## rhombohedral lanthanum gallate
DFT (r2SCAN) results
mean atomic volume: 11.8 Å^3/atom
expt.: volume = 11.91 Å³/atom (diffraction)